Calculated properties

1. Ru$_{3}$Co(0001) slab (space group P6$_{3}$/mmc), d$_{slab}$ = 6.2 Å: MS0 calculated band gap E$_{g}$ 0.00 eV
2. HfWSi$_{2}$C$_{4}$ (space group P3m1), Ge on the C site (next to 4 Si), site fraction 1/16: DFT-r2SCAN ΔE$_{sub}$ 2.47 eV
3. TiMnSb(11$\bar{2}$0) slab (space group P6$_{3}$/mmc), d$_{slab}$ = 4.5 Å: PET-OMat-S (machine-learned potential) surface energy per unit area 0.84 J/m²
4. La3BiS2 (space group P-3m1), (11-20) surface, 8.6 Å film: DFT-HSE06 (remark: doubtful: it includes the strain energy of another functional's geometry) surface energy per unit area 0.90 J/m²
5. Y$_{2}$InP(11$\bar{2}$0) slab (space group R$\bar{3}$m), d$_{slab}$ = 7.7 Å: r2SCAN+SOC DOS within ~0.2 eV of E$_{F}$ 0.596 states/eV per atom
6. Sr$_{2}$Ni$_{3}$, (100) thin film, thickness ≈ 8 Å: HISS (remark: doubtful: the cells may be in different spin or electronic states, so their differences needn't come from the stated change) WF 2.69 eV
7. CuSeO$_{4}$ (space group Pnma), N on the O site (1-fold site), site fraction 1/32: DFT-PBEsol (remark: doubtful) DOS within ~0.4 eV of E$_{F}$ 0.315 states/eV per atom, spin polarization around the Fermi energy -48.02 %, total magnetic moment per cell 8.941 μ_B
8. ZrIrAs (space group P31m), Si on the As site (next to 3 Ir and 6 Zr), site fraction 1/9: DFT-r2SCAN (remark: doubtful: the average over energy may be far from the value at the Fermi level itself, and can even change the other way) DOS within ~0.4 eV of E$_{F}$ 0.545 states/eV per atom
9. ScPd2Cu (space group I4/mmm), (100) surface, 6.0 Å film: DFT (LDA) (remark: doubtful) DOS within ~0.2 eV of E$_{F}$ 0.471 states/eV per atom
10. Zr$_{6}$NbRh$_{5}$ (space group Immm): DFT-PBEsol ΔH$_{f}$ -0.65 eV atom⁻¹
11. Hf6Re2WPt3 (space group Cmmm): HSEsol volume per atom 17.5 Å^3/atom
12. La$_{2}$Ru$_{5}$Si$_{4}$ (space group Fmmm), neutral interstitial Si, 33-atom host supercell: DFT-PBEsol (remark: doubtful: the average over energy may be far from the value at the Fermi level itself, and can even change the other way) DOS within ~0.4 eV of E$_{F}$ 0.399 states/eV per atom
13. bcc Au, substitutional As impurity, site fraction 1/32: DFT-PBEsol length of lattice vector a 3.246 Å, average nearest-neighbor distance at the 8-coordinate dopant site 2.788 Å, ΔV/V (per-atom volumes) 0.175 %
14. PtMn (space group P4/mmm), Ag on the Mn site, site fraction 1/16: DFT-HSE06 ΔE$_{sub}$ 1.53 eV
15. Y$_{2}$Rh$_{3}$Si (space group R$\bar{3}$m), neutral Rh-on-Si antisite, 24-atom host supercell: r2SCAN+rVV10 DOS within ~0.4 eV of E$_{F}$ 0.532 states/eV per atom
16. SrCa5Zn4 (space group P4/mmm), (110) surface, 5.2 Å film: DFT-PBEsol (remark: doubtful) DOS within ~0.2 eV of E$_{F}$ 0.847 states/eV per atom
17. Hf$_{3}$ZrS$_{7}$Se (space group P3m1), Te on the S site (site 1 of 7), site fraction 1/28: DFT-r2SCAN (remark: doubtful: it includes the strain energy of another functional's geometry) ΔE$_{sub}$ 1.28 eV
18. Na$_{6}$CrFeSi$_{2}$C$_{2}$O$_{14}$ (space group Pm): DFT-PBEsol (remark: not the ground state) G$_{Hill}$ 29.12 GPa, VRH Young's modulus 77.24 GPa, frequency of the highest optical mode at Γ in the computed cell 1553 cm⁻¹, maximum atom-resolved spin moment 3.848 μ_B, mixing energy relative to Na$_{3}$CrSiCO$_{7}$ and Na$_{3}$FeSiCO$_{7}$ in the P21/m structure 0.932 meV/atom, Hill-averaged Poisson ratio 0.326
19. InAl$_{5}$PAs$_{5}$ (space group P1), neutral interstitial In, 36-atom supercell, referenced to the pure elements: r2SCAN+D3(BJ) (remark: doubtful: it includes the strain energy of another functional's geometry) formation energy 4.56 eV
20. BaGe$_{7}$P$_{12}$ (space group R$\bar{3}$), Pb on the Ge site (6-fold site), 14.3% Pb doping: HISS calculated widest gap in the density of states around E$_{F}$ 1.446 eV, calculated energy of the lowest unoccupied state relative to the highest occupied state 1.446 eV; vs expt.: undoped BaGe7P12 (R-3): band gap 1.6 eV (powder, diffuse reflectance)
21. rhombohedral LaCrO3, Sn-for-Cr substitution (Sn_{Cr}), 1 out of 8: vdW-DF2 (remark: doubtful: the moment doesn't fit the electron count, so bands are partly filled on this k-mesh) total magnetic moment per cell 3.338 μ_B, maximum atom-resolved spin moment 2.649 μ_B
22. Hf$_{3}$TiS$_{2}$Se$_{6}$ (space group C2), 2D sheet, 1L: vdW-DF-C09 CBM depth below vacuum 5.46 eV
23. Ti$_{2}$GaC MAX phase (space group P6$_{3}$/mmc): r2SCAN+SOC (remark: doubtful: it includes the strain energy of another functional's geometry) ΔH$_{f}$ -0.89 eV atom⁻¹
24. Sc$_{2}$SnGeSb$_{2}$Te$_{8}$ (space group Pm): DFT-HSE06 calculated band gap E$_{g}$ 0.68 eV